Simulation summary

## SrPd2In5 (Immm)
DFT-r2SCAN results
bulk modulus: 66 GPa

## MgAuZn2 (I4/mmm)
WC results
density of states within about 0.2 eV of the Fermi level: 0.215 states/eV per atom
mean Fermi velocity: 10.44 10⁵ m/s

## Ag2CdGeTe2Se2 (C2)
DFT-PBEsol results
volume: 28 Å³ per atom

## Zn5S4Te (Imm2)
DFT-r2SCAN results
hole mass (harmonic mean over directions): 0.443 m_e
shear modulus (Hill average): 33.23 GPa
Young's modulus (Hill average): 86.16 GPa
highest zone-centre vibration of the computed cell: 329.6 cm⁻¹
Poisson's ratio (Hill average): 0.296
longitudinal speed of sound in a polycrystal: 5.012 km/s

## Sn3As4 (P-43m)
DFT-HSE06 results
remark: doubtful: it includes the strain energy of another functional's geometry
formation energy: -0.1 eV per atom

## Zr2Ru3Si (R-3m)
DFT-PBEsol results
elastic constant C33: 321.8 GPa
elastic constant C44: 50.98 GPa
Drude plasma energy (mean over directions): 3.805 eV
Drude plasma energy (in the basal plane): 3.384 eV
Drude plasma energy (along c): 4.531 eV
resistivity times mean free path, ρλ (mean over directions): 11.15 10⁻¹⁶ Ω m²

## VRh3 (Pm-3m), +1.2% uniaxial strain along [001]
DFT-PBEsol results
volume: 13 Å³ per atom
experiment: unstrained VRh3 (Pm-3m): volume 13.55 Å³/atom (diffraction)

## BaNi3 (R-3m)
DFT-PBEsol results
lowest optical phonon at the zone centre (negative if imaginary): 48.08 cm⁻¹

## HgSnSe (Cmme), -1% biaxial strain in the (001) plane
DFT (LDA) results
volume: 24 Å³ per atom

## AgHg2BSe4 (I-4), -1.6% biaxial strain in the (001) plane
MACE-MPA-0 (machine-learned potential) results
volume: 25 Å³ per atom

## Cu2GeSe2Te (Imm2)
DFT-HSE06 results
formation energy: -0.3 eV per atom

## Ca4SeTe3 (Cmmm), -1.5% uniaxial strain along [010]
DFT-r2SCAN results
longest distance from Te to its first shell of neighbours: 3.210 Å
mean transverse strain: 0.222 %

## Ti2CuB2 (Cmmm)
DFT-PBEsol results
volume: 11 Å³ per atom

## In2Ga3As2Sb3 (R3m)
DFT-PBEsol results
elastic constant C44: 24.44 GPa
Poisson's ratio (Hill average): 0.280
Vickers hardness (empirical estimate): 4.043 GPa
longitudinal speed of sound in a polycrystal: 3.967 km/s
transverse speed of sound in a polycrystal: 2.194 km/s
elastic Debye temperature: 238.3 K

## Sc2GeTe (P63/mmc)
PET-OMat-S (machine-learned potential) results
elastic constant C44: 54.99 GPa
Poisson's ratio (Hill average): 0.248
longitudinal speed of sound in a polycrystal: 4.781 km/s
transverse speed of sound in a polycrystal: 2.769 km/s
elastic Debye temperature: 319.5 K

## Sn2GeSi (Pmm2), -1.5% uniaxial strain along [010]
BLYP results
volume: 31 Å³ per atom